Calculated properties

crystal	symmetry	system	method	result	measured
Na3Ba3Sb2Bi	P-62m	-	HSE06	lattice constant a 8.564 Å; lattice constant c 5.080 Å; density 4.804 g/cm³; mean distance to the nearest neighbour 3.397 Å; shortest distance from Bi to its first shell of neighbours 3.286 Å; longest distance from Bi to its first shell of neighbours 3.604 Å	-
YCoZn4	F-43m	at a pressure of 10 GPa	r2SCAN	lattice constant a 6.964 Å; density 8.050 g/cm³; mean distance to the nearest neighbour 2.586 Å; shortest distance from Co to its first shell of neighbours 2.884 Å; longest distance from Co to its first shell of neighbours 3.016 Å; change in volume -7.432 %	-
Ta4V5	I4/mmm	-	r2SCAN	lattice constant a 9.453 Å; lattice constant c 3.116 Å; density 11.67 g/cm³; mean distance to the nearest neighbour 2.638 Å	-
nickel digermanide	Cmce	-	r2SCAN	lattice constant a 10.83 Å; lattice constant b 5.736 Å; lattice constant c 5.724 Å; density 7.617 g/cm³; mean distance to the nearest neighbour 2.483 Å; shortest distance from Ge to its first shell of neighbours 2.479 Å	a = 10.83, b = 5.763, c = 5.762 Å (on the paper's own axes)
C9H5N	P-1	+1.5% (001) biaxial strain	r2SCAN+D3(BJ)	lattice constant a 3.814 Å; lattice constant b 8.928 Å; lattice constant c 10.14 Å; density 1.272 g/cm³; mean distance to the nearest neighbour 1.148 Å; shortest distance from H to its first shell of neighbours 1.081 Å	-
C3I3N3	R-3c	at a pressure of 3 GPa	HSE06+D3	lattice constant a 7.625 Å; lattice constant c 20.57 Å; density 4.412 g/cm³; mean distance to the nearest neighbour 1.573 Å; shortest distance from C to its first shell of neighbours 1.326 Å; longest distance from C to its first shell of neighbours 1.326 Å	-
In2ZrSe3	P21/m	-	r2SCAN+rVV10	lattice constant a 8.135 Å; lattice constant b 3.862 Å; lattice constant c 10.47 Å; density 5.685 g/cm³; mean distance to the nearest neighbour 2.775 Å; β of the conventional cell 97.77 °	-
Y4N3	R-3m	-	r2SCAN	lattice constant a 3.488 Å; lattice constant c 34.58 Å; density 5.437 g/cm³; mean distance to the nearest neighbour 2.384 Å; shortest distance from N to its first shell of neighbours 2.349 Å; longest distance from N to its first shell of neighbours 2.535 Å	-